First-principles data

Q: What does PBE+D3(BJ) give for In3GaSe3S in P3m1?
A: The lattice parameter a is 3.915 Å and the lattice parameter c is 16.40 Å.

Task: estimate the PBE result for Al4 Ta1 Ti1 in Amm2, #38.
Answer: density of electronic states g(E) within roughly 0.2 eV on either side of the Fermi level 0.570 states/eV per atom

Task: estimate the optB88-vdW result for a (010) slab of Pb6 S5 Se1 in C2/m, #12 (12.8 Å film).
Answer: EA 3.56 eV

Task: estimate the r²SCAN result for a (010) slab of ordered Mg$_{0.25}$Cd$_{0.25}$Zn$_{0.5}$O in Amm2, #38 (3.9 Å film).
Answer: surface formation energy 2.84 J m⁻²

Task: estimate the SevenNet-0 (machine-learned potential) result for zinc metagermanate in Cm, #8.
Answer: E$_{form}$ -1.45 eV per atom

Task: estimate the PET-MAD-S 1.6 (machine-learned potential) result for a (010) slab of Ag1 Al1 S1 Se1 in Cc, #9 (8.3 Å film).
Answer: surface formation energy 0.46 J m⁻²

Q: What does HSE06@PBE give for HfZr3O8 in Pmm2?
A: The calculated max. energy gap near E$_F$ is 6.170 eV and the calculated energy gap between occupied and unoccupied states is 6.170 eV.

Task: estimate the RPBE+D3 result for a (100) slab of ordered Si$_{1.5}$Ge$_{0.5}$C in Imm2, #44 (9.6 Å film) (remark: doubtful: it includes the strain energy of another functional's geometry).
Answer: surface formation energy 1.44 J m⁻²

Task: estimate the PBE result for ordered MoSi$_{0.5}$Ge$_{0.5}$ in P2$_1$, #4.
Answer: lattice parameter a 4.941 Å, b lattice parameter 4.935 Å, lattice parameter c 4.942 Å, crystallographic density D$_x$ 8.065 g/cc, average nearest-neighbour interatomic distance 2.474 Å and conventional unit cell angle β 90.75 degrees

Q: What does PBE give for a manganese-on-zinc substitution (site 2 of 2) in Mg1 O3 Zn2 in P6$_3$mc, #186 (1 in 12) (remark: doubtful)?
A: The ΔE$_{sub}$ is 0.22 eV.

Q: What does r²SCAN give for ordered Sc$_{0.5}$Al$_{0.5}$N in Pna2$_1$, #33?
A: The atomic volume is 12.1 Å^3/atom.

Q: What does PET-OMat-S+D3(BJ) (machine-learned potential) give for ordered In$_{0.125}$Ga$_{0.375}$Al$_{0.5}$P$_{0.75}$As$_{0.25}$ in Pm, #6?
A: The bulk modulus K is 79 GPa.

Task: estimate the HSE06@PBE result for indium(I) tetrafluoroborate in Pnma, #62.
Answer: calculated max. energy gap near E$_F$ 5.544 eV and calculated energy gap between occupied and unoccupied states 5.544 eV

Task: estimate the revPBE result for ordered Sr$_{0.5}$Ca$_{0.5}$SnO$_3$ in Fm$\bar{3}$m, #225.
Answer: G$_H$ 84.02 GPa, Hill Young's modulus E$_H$ 209.6 GPa, Γ-point frequency of the computational cell's topmost phonon branch 780.8 cm-1, Poisson's ratio (Voigt–Reuss–Hill average) 0.247, polycrystalline longitudinal sound velocity 6.727 km s⁻¹ and S-wave velocity of the polycrystalline material 3.897 km s⁻¹

Task: estimate the LDA result for Fe1 Mn2 O6 in Cmce, #64 (remark: not the ground state; doubtful: it includes the strain energy of another functional's geometry).
Answer: E$_{form}$ -1.75 eV per atom

Task: estimate the MACE-MPA-0 (machine-learned potential) result for the (100) surface of Cu3SbSe4 in I-42m (8.6 Å film).
Answer: surface formation energy 0.47 J m⁻²

Q: What does PBE+D3(BJ) give for a tantalum-on-hafnium substitution in Hf1 Nb1 S6 Sn1 in P3m1, #156 (1 in 4)?
A: The ΔE$_{sub}$ is 1.71 eV.

Q: What does HSE06@PBE give for a nanosheet of orthorhombic germanium(II) sulfide (2 layers)?
A: The EA is 3.18 eV.
In experiments on GeS (Pnma), the electron affinity is 4.11 eV (photoemission ionisation energy minus band gap).

Task: estimate the optB88-vdW result for a gallium-on-germanium substitution in ordered Ge$_{0.5}$SiSn$_{0.5}$C in P3m1, #156 (1 in 9).
Answer: density of electronic states g(E) within roughly 0.4 eV on either side of the Fermi level 0.116 states/eV per atom

Task: estimate the PBE result for a (010) slab of titanium monosilicide in Cmmm, #65 (12.5 Å film).
Answer: surface formation energy 1.13 J m⁻²

Q: What does r2SCAN+SOC give for a (11$\bar{2}$0) slab of Al1 Mo1 Nb1 in P3m1, #156 (6.8 Å film)?
A: The work function φ is 4.47 eV.

Task: estimate the PBE result for a neutral cadmium monovacancy in ordered Cd$_{0.5}$Zn$_{0.5}$Te in P3m1, #156 (36-atom cell).
Answer: average displacement of first-nearest-neighbor atoms away from the defect site -0.279 Å and largest displacement of a host atom 0.319 Å

Task: estimate the PBE result for ordered Sc$_{0.25}$Al$_{0.5}$In$_{0.25}$N in R$\bar{3}$m, #166 (remark: doubtful: it includes the strain energy of another functional's geometry).
Answer: energy relative to the composition-weighted average of Sc$_3$InN$_4$ and Al$_3$InN$_4$ in their R$\bar{3}$m forms 25.53 meV/atom

Task: estimate the PBE result for Ag3 Li1 in Imm2, #44.
Answer: crystallographic density D$_x$ 7.950 g/cc, average nearest-neighbour interatomic distance 2.872 Å, lattice parameter a 2.940 Å, b lattice parameter 9.465 Å, lattice parameter c 4.962 Å and mean nearest-neighbour (NN) distance of lithium for a coordination number of 12 2.903 Å

Q: What does r2SCAN+D4 give for a (001) thin film of Al2 Cu1 Mg1 (about 11 Å thick, with In for the outermost Al) (remark: doubtful)?
A: The density of electronic states g(E) within roughly 0.2 eV on either side of the Fermi level is 0.416 states/eV per atom.

Q: What does PBE give for a hafnium-on-lanthanum substitution in La1 Li1 O1 S1 in P4/nmm, #129 (25% Hf)?
A: The lattice parameter a is 3.954 Å, the lattice parameter c is 8.577 Å, the mean dopant–neighbour distance over the 4 closest atoms is 2.072 Å and the relative change in volume per atom is -5.505 %.

Q: What does PET-OMAD-S (machine-learned potential) give for a (11$\bar{2}$0) slab of barium silicide in P6/mmm, #191 (8.2 Å film)?
A: The surface formation energy is 0.47 J m⁻².

Task: estimate the PBE result for a (11$\bar{2}$0) slab of Bi1 Li2 Nb1 O6 in R$\bar{3}$, #148 (10.4 Å film).
Answer: EA 6.18 eV

Task: estimate the LDA result for Hf1 S1 Se1 in P3m1, #156.
Answer: calculated max. energy gap near E$_F$ 0.412 eV and calculated energy gap between occupied and unoccupied states 0.412 eV

Q: What does revTPSS give for Bi1 Ge2 Sb1 Te5 in Cm, #8 (remark: doubtful: the k-points may have missed a band edge, or a crossing of bands)?
A: The calculated band-gap energy is 0.17 eV.

Task: estimate the HSE03 result for Al6 As3 P1 Sb2 in Cm, #8.
Answer: calculated max. energy gap near E$_F$ 1.406 eV and calculated energy gap between occupied and unoccupied states 1.406 eV

Q: What does PBE give for ordered In$_{0.5}$Ga$_{0.5}$P$_{0.5}$As$_{0.5}$ in P3m1, #156?
A: The lattice parameter a is 4.129 Å and the lattice parameter c is 6.797 Å.